DFT results

formula  symmetry  case  theory  remark  calculated energy band gap [eV]  lab value
HfAlB4  P6/mmm  -  r2SCAN  -  0.00  -
Cu$_{2}$MgO$_{4}$  #2  -  r2SCAN+rVV10  -  0.66  -
InZrF$_{7}$  #4  -  r2SCAN+rVV10  -  5.93  -
SrMgGe  Pnma  -  r2SCAN  -  0.32  -
AlB$_{4}$O$_{6}$N  #186  -  HSE06  -  9.66  -
Ba$_{2}$Ca(O$_{2}$)$_{3}$  #15  -  an optimally tuned hybrid with spin-orbit coupling  -  5.40  -
ThCoP  #62  -  r2SCAN  -  0.00  -
lutetium oxybromide (LuOBr)  #129  -  HSE06  -  5.50  -
hexagonal sodium antimonide  #194  -  HSE06  -  1.04  band gap = 1.1 eV (α)
Cd2OF2  P-3m1  -  HSE06  -  2.34  -
Hf2Tl  P4/nmm  -  r2SCAN+rVV10  -  0.00  -
TlCl$_{2}$  #88  -  r2SCAN+rVV10  -  2.27  -
calcium platinum hydride (CaPtH4)  I4/mcm  -  HSE06  -  2.94  -
pyrite-type platinum diphosphide  #205  -  r2SCAN  -  1.32  -
scheelite-type cesium pertechnetate  #88  -  DD-r2SCANH with spin-orbit coupling  -  7.19  -
thorite (thorium silicate)  -  -  DD-r2SCANH with spin-orbit coupling  -  8.42  -
Zr$_{2}$ON$_{2}$  #45  -  r2SCAN  -  2.17  -
lead hafnate (PbHfO$_{3}$)  #161  -  DD-r2SCANH with spin-orbit coupling  -  4.34  PbHfO3 (perovskite, Pbam): band gap = 3.4 eV (optical measurement)
SrIr$_{2}$  #227  ISPIN = 1  r2SCAN  -  0.00  SrIr2 (Fd-3m): band gap = 0 eV (a metal, no gap)
pyrochlore La2Hf2O7  Fd-3m  -  DD-r2SCANH with spin-orbit coupling  -  6.86  La2Hf2O7 (pyrochlore, Fd-3m): optical gap = 5.55 eV (film, indirect, annealed at 950 C, transmittance Tauc plot)
Zn3S2Cl2  Cm  -  HSE06  -  3.62  -
Ca2CdF6  Immm  -  HSE06  -  7.22  -
NdCrO4  I41/amd  -  PBEsol  4f levels left out  0.00  -
BaLaMnH6  F-43m  -  r2SCAN  -  0.85  -
Ca4S3F2  R-3m  -  HSE06  -  3.92  -
KSb$_{4}$F$_{13}$  #82  -  r2SCAN  -  5.29  -
SrAl2S4  P21/c  -  HSE06  -  4.20  -
CuInTe2  I-42d  -  HSE06  -  1.02  band gap = 0.95 eV (chalcopyrite, 298 K)
La4Ir16B16H  P-4  no spin  r2SCAN  -  0.00  -
CdI2-type platinum dioxide  -  -  rev-vdW-DF2  -  1.30  PtO2 (P-3m1): band gap = 1.3 eV (film, optical)
disilicon dinitride oxide (Si$_{2}$ON$_{2}$)  #36  -  r2SCAN  -  5.61  -
PrBS3  Pna21  -  HSE06  4f levels left out  3.37  -